DFT results

We ran HSE06 on Hf₂ZrBaO₇ [C2] and found that its volume is 13 Å³ per atom. When Ba₂SbVN₄ [P4mm] is calculated with r2SCAN, the volume is 17 Å³ per atom. When ordered Sn₀.₅Si₀.₁₂₅Ge₀.₃₇₅ [R3m] is calculated with SevenNet-l3i5 (machine-learned potential), the volume is 29 Å³ per atom. When C₄H₈N₁₀O₈ [P-1] (pressurized to 4.5 GPa) is calculated with rVV10, the volume is 8 Å³ per atom. Measurements on C4H8N10O8 (P-1) at ambient pressure find a volume of 9.79 Å³/atom (296 K, diffraction). When Zr3Bi2Sb [Cmcm] is calculated with PET-MAD-S 1.6 (machine-learned potential), the volume is 25 Å³ per atom. When V₃Ti₃C₄ [P3m1] is calculated with PBEsol, the volume is 11 Å³ per atom. When Ge₆SiC [P3m1] (ε_biax = -3.6% in the (0001) plane) is calculated with PBEsol, the volume is 19 Å³ per atom. When Ni₄PdPt₃ [Pmm2] is calculated with PBEsol, the volume is 13 Å³ per atom.